crystal	space group	case	functional	remark	result	experiment
CaMnO3	I4/mcm	-	vdW-DF-cx	-	net magnetization 0.00 Bohr magnetons per atom	-
Cd2 Li1	#191	using the LiAg2 cell parameters	PBEsol	-	frequency of the lowest Γ-point optical mode (negative values denote imaginary frequencies) -64.73 cm-1	-
Ni1 Pt1 V1	#44	-	PBE	-	unit-cell parameter a 2.688 Å; unit-cell parameter b 3.658 Å; cell parameter along the c axis 8.021 Å; density 12.83 g cm⁻³; average nearest-neighbor distance 2.606 Å	-
Cr1 Mg4 O7 Sc1	#194	-	r2SCAN	-	net magnetization 0.23 Bohr magnetons per atom	-
Sc2GaN3	P-3m1	-0.5% biaxial strain in the (0001) plane	HSE06	-	calculated min. direct gap 3.179 eV	-
Al2 Ni1 Rh1	#123	-	r2SCAN	without LO-TO splitting	ω_max(Γ) 408 cm-1	-
MoSTe	R3m	-1.6% biaxial strain in the (0001) plane	PET-MAD-S 1.6+D3(BJ) (machine-learned potential)	-	frequency of the lowest Γ-point optical mode (negative values denote imaginary frequencies) 159.7 cm-1	-
Pb3 Si2 Sn3	#156	-	LDA	-	formation energy 0.23 eV per atom	-
cubic SbRb3	-	-	r2SCAN	-	calculated min. direct gap 1.196 eV	band gap 1.0 eV (cubic, Li3Bi type, p-type)
NbWS4	Cm	-	vdW-DF-C09	doubtful: it includes the strain energy of another functional's geometry	formation energy -1.23 eV per atom	-
CuSnO2	P4mm	at 2 GPa	rev-vdW-DF2	-	electronic density of states near the Fermi level (within about 0.2 eV) 0.443 states/eV per atom; average vF 3.434 10⁵ m/s	-
In2 Te3	#156	-	LDA	-	mean atomic volume 35.7 Å^3/atom	In2 Te3 (F-43m): volume 35.18 Å³/atom (diffraction)
Al8 Cu3 Ir1	#5	-	MACE-MPA-0 (machine-learned potential)	-	mean atomic volume 15.2 Å^3/atom	-
ordered AlAs0.5Sb0.5	#21	-	PW91	-	calculated band-gap energy 1.15 eV	-
Mg3CrO5	P4/nmm	-	PBE+U	-	unit-cell parameter a 6.584 Å; cell parameter along the c axis 4.788 Å	-
As1 Sb1	#160	-	r²SCAN+D3(BJ)	-	mean atomic volume 25.5 Å^3/atom	As1 Sb1 (R-3m): volume 25.35 Å³/atom (diffraction)